DFT results

Calculations on CeSi (space group Pnma) with r2SCAN+rVV10 yield a volume of 24.1 Å³/atom. In experiments on it, the volume is 24.42 Å³/atom (diffraction).
With optB88-vdW, we obtain for monoclinic KEuSiS₄ (space group P2₁) a volume of 25.1 Å³/atom. When KEuSiS4 (P21) is measured, the volume is 24.64 Å³/atom (170 K, diffraction).
Calculations on AlB2-type UB₂ with r2SCANh yield a volume of 11.1 Å³/atom. As measured, it has a volume of 11.28 Å³/atom (diffraction).
Calculations on monoclinic CuF₂ (space group P2₁/c) with BLYP yield a volume of 12.9 Å³/atom. Experiment gives it a volume of 11.57 Å³/atom (diffraction).
With revPBE+D3, we obtain for 3R-ZrCl2 (space group R3m) a volume of 20.5 Å³/atom. As measured, it has a volume of 21.33 Å³/atom (diffraction).
Calculations on ζ-Fe2N-type V₂C with HSEsol yield a volume of 10.3 Å³/atom. When it is measured, the volume is 10.99 Å³/atom (diffraction).
With AFQMC, we obtain for diaspore (AlO(OH)) (space group Pnma) (on the r2SCAN structure) (remark: in a supercell of 32 atoms, carried to the infinite crystal by the RPA) a volume of 7.4 Å³/atom. Experiment gives it a volume of 7.37 Å³/atom (diffraction).
With HSE06+D3, we obtain for monoclinic Hg₂SO₄ (space group P2/c) a volume of 16.8 Å³/atom. In experiments on it, the volume is 16.61 Å³/atom (diffraction).
With HSEsol, we obtain for chalcopyrite CuInSe₂ (space group I4̄2d) a volume of 24.0 Å³/atom. In experiments on it, the volume is 24.30 Å³/atom (293 K, diffraction).
Calculations on hexagonal ReB₄ (space group P6₃/mmc) with PBE yield a volume of 8.1 Å³/atom.
With rVV10, we obtain for vacancy-ordered double perovskite Cs₂TeBr₆ a volume of 36.1 Å³/atom. Experiment gives Cs2TeBr6 (Fm-3m) a volume of 35.71 Å³/atom (diffraction).
Calculations on orthorhombic Li₂Mo₂O₅(SeO₃)₂ (space group Pmn2₁) with r2SCAN yield a volume of 13.1 Å³/atom.
Calculations on cubic BaB₆ (space group Pm3̄m) with PBE0 yield a volume of 11.0 Å³/atom. As measured, BaB6 (Pm-3m) has a volume of 11.11 Å³/atom (diffraction).
Calculations on tetragonal TlGaTe₂ (space group I4/mcm) with HSE06 yield a volume of 31.8 Å³/atom. In the lab, it shows a volume of 30.48 Å³/atom (diffraction).
Calculations on B2 LaMg (space group Pm3̄m) with SCAN yield a volume of 31.1 Å³/atom. When LaMg (Pm-3m) is measured, the volume is 31.05 Å³/atom (diffraction).
With r2SCAN, we obtain for cubic LuPd₃ (space group Pm3̄m) a volume of 16.7 Å³/atom. Experimentally, it has a volume of 16.43 Å³/atom (diffraction).
Calculations on rock-salt RbF (space group Fm-3m) with r2SCAN, at 300 K with vibrations yield a volume of 23.1 Å³/atom. In experiments on RbF (Fm-3m), the volume is 22.43 Å³/atom (diffraction).
Calculations on orthorhombic Ni₄B₃ (space group Pnma) with optB88-vdW yield a volume of 8.5 Å³/atom. Experimentally, Ni4B3 (Pnma) has a volume of 8.36 Å³/atom (diffraction).
With optB88-vdW, we obtain for triclinic Cs₂In₂(Te₄O₁₀)(TeO₃)₂ (space group P1̄) a volume of 18.1 Å³/atom. Measurements on it find a volume of 17.95 Å³/atom (298 K, diffraction).
Calculations on trigonal Zn₃In₂S₆ (space group P3m1) with LAK yield a volume of 22.4 Å³/atom. Experiment gives it a volume of 22.29 Å³/atom (diffraction).
Calculations on scheelite-type KIO₄ with HSE06 yield a volume of 17.9 Å³/atom. When it is measured, the volume is 17.49 Å³/atom (diffraction).
With SCAN, we obtain for orthorhombic Cs₂HgSn₃S₈ (space group P2₁2₁2₁) a volume of 31.5 Å³/atom. As measured, Cs2HgSn3S8 (P212121) has a volume of 30.25 Å³/atom (293 K, diffraction).
Calculations on perovskite CaSnO₃ with r2SCAN0 yield a volume of 12.1 Å³/atom. In the lab, it shows a volume of 12.42 Å³/atom (diffraction).
Calculations on calcite-type ZnCO₃ with vdW-DF3-opt2 yield a volume of 9.4 Å³/atom. Experimentally, it has a volume of 9.39 Å³/atom (diffraction).
Calculations on calcite-type GaBO₃ with optB86b-vdW yield a volume of 8.7 Å³/atom. In experiments on it, the volume is 8.53 Å³/atom (100 K, diffraction).
Calculations on monoclinic TlAsSe₂ (space group P2₁/c) with BLYP (remark: it relaxed far from the starting structure) yield a volume of 40.1 Å³/atom. When it is measured, the volume is 27.29 Å³/atom (293 K, diffraction).
Calculations on D023 HfAl₃ with BEEF-vdW yield a volume of 17.1 Å³/atom.
Calculations on lawrencite (FeCl₂) with PBEsol yield a volume of 20.9 Å³/atom. Experimentally, FeCl2 (R-3m) has a volume of 21.91 Å³/atom (diffraction).
With revTPSS, we obtain for double perovskite Ba2MgWO6 (space group Fm-3m) a volume of 13.3 Å³/atom. In the lab, it shows a volume of 13.32 Å³/atom (diffraction).
With r2SCAN+rVV10, we obtain for monoclinic WO₂ a volume of 11.0 Å³/atom. Measurements on it find a volume of 11.09 Å³/atom (diffraction).
With optB88-vdW, we obtain for rock-salt SrTe a volume of 37.2 Å³/atom.
Calculations on monoclinic CuO with AM05 yield a volume of 10.7 Å³/atom. When it is measured, the volume is 9.85 Å³/atom (diffraction).